Simulation summary

## CdSnP2(11-20) (space group R3m), film 8.5 angstroms in thickness
GGA-PBE results
mean NN distance: 2.504 Å
film thickness (nucleus to nucleus): 7.278 Å
shortest interatomic distance: 2.430 Å

## SnSiO4 (space group P-42_1m), gallium substituting for tin (Ga_Sn), 1-in-4 replacement
GGA-PBEsol results
substitution energy E_sub: 0.63 eV

## TaC (space group P6_3mc)
GGA-PBEsol results
mean density of states in a window of roughly ±0.4 eV centred on E_F: 0.367 states/eV per atom

## CrMnTe2(11-20) (space group R3m), film 8.9 angstroms in thickness
GGA-PBEsol results
work function φ: 4.81 eV

## InGa5P2As4 (space group P3m1), neutral vacant gallium site (Va_Ga) (site 2 of 5), 36-atom supercell
r²SCAN results
remark: doubtful
M_tot per cell: 0.076 μ_B
maximum local spin moment: 0.014 μ_B

## cubic HgTe
GGA-PBEsol results
remark: doubtful
G_VRH: 12.29 GPa
isotropic Young's modulus in the Voigt–Reuss–Hill (VRH) scheme: 33.60 GPa
elastic modulus C11: 50.90 GPa
elastic modulus C12: 37.63 GPa
elastic modulus C44: 18.56 GPa
ν_VRH: 0.367
experimental value: shear modulus 14.7 GPa, Young's modulus 39.4 GPa (290 K, Hill average from single-crystal stiffnesses), C11 54.8 GPa (zincblende, 290 K), C12 36.6 GPa (cubic), C44 21.2 GPa (cubic), Poisson's ratio 0.35 (290 K, Hill average from single-crystal stiffnesses)

## In2SeS (space group R3m)
DFT-LDA results
remark: doubtful: it includes the strain energy of another functional's geometry
enthalpy of formation: -0.53 eV/atom

## ScAlN2(010) (space group C2/m), film 7.6 angstroms in thickness
PW91 results
remark: doubtful: it includes the strain energy of another functional's geometry
surface energy σ: 2.68 J/m²

## MgSnSb2(11-20) (space group R3m), film 9.3 angstroms in thickness
GGA-PBEsol results
calculated direct band gap: 0.435 eV

## theta-Al2O3 (space group C2/m), (100) surface, 5.8 Å film
GGA-PBE results
surface energy σ: 0.56 J/m²
experimental value: Al2O3 (phase not stated): mean surface energy 0.905 J/m² (polycrystal)

## Cd2Hg2Se3Te (space group Pm)
HSE03 results
remark: doubtful: the step to a band edge, which was taken from another method's bands, may not hold here
calculated width of the largest electronic gap close to E_F: 0.230 eV
calculated E_gap (HOMO-LUMO): 0.230 eV

## β-Sn3N4(10-10) (space group P6_3/m), film 7.6 angstroms in thickness
MACE-MPA-0 (machine-learned potential) results
surface energy σ: 1.13 J/m²

## InGaMgO4 (space group R3m)
GGA-PBE results
length of lattice vector a: 3.384 Å
c lattice constant: 25.58 Å
density ρ: 5.359 g/cm³
mean NN distance: 2.010 Å
average nearest-neighbor distance around Ga (CN = 5): 1.960 Å

## low quartz (SiO2), (0001) face, film 11.0 angstroms in thickness
PBE+D3 results
remark: doubtful: it includes the strain energy of another functional's geometry
surface energy σ: 2.31 J/m²
experimental value: SiO2 (quartz, P3121): mean surface energy 0.78 J/m² (powder)

## TiFeI6 (space group R3)
HSEsol results
remark: doubtful
total magnetic moment per atom: 0.50 μB/atom

## VFe2Co(110) (space group P4/mmm), film 8.1 angstroms in thickness
r²SCAN results
remark: doubtful
work function φ: 4.88 eV

## Cd3SeS2 (space group Cmc2_1)
r²SCAN results
enthalpy of formation: -0.78 eV/atom

## Zr2HfTiO8 (space group Immm), neutral vacant oxygen site (Va_O) (next to 1 Hf and 2 Zr), 36-atom supercell, referenced to the pure elements
MACE-MPA-0 (machine-learned potential) results
E_f: 5.14 eV

## PbGeBr2I2 (space group P2/m), sheet, 3 layers
HSE03 results
calculated band gap: 2.61 eV

## WSeTe, neutral tungsten on the tellurium site (W_Te) in a sheet, 36-atom simulation cell, biaxially strained in-plane by +1.2%
GGA-PBEsol results
calculated width of the largest electronic gap close to E_F: 0.768 eV
calculated E_gap (HOMO-LUMO): 0.000 eV

## CdTe(110), film 6.9 angstroms in thickness
GGA-PBE results
ionization energy: 5.20 eV
experimental value: ionisation energy 5.78 eV ((110) face)

## Ga5N2As3 (space group C2)
GGA-PBEsol results
length of lattice vector a: 11.41 Å
unit-cell edge length b: 5.180 Å
c lattice constant: 8.125 Å
density ρ: 5.782 g/cm³
mean NN distance: 2.117 Å
β (conventional cell): 134.0 deg

## CuInO2(11-20) (space group P3m1), film 3.4 angstroms in thickness
GGA-PBE results
ionization energy: 4.91 eV

## Fe2CoNi(110) (space group P4/mmm), film 5.1 angstroms in thickness
vdW-DF-C09 results
total magnetic moment per atom: 1.85 μB/atom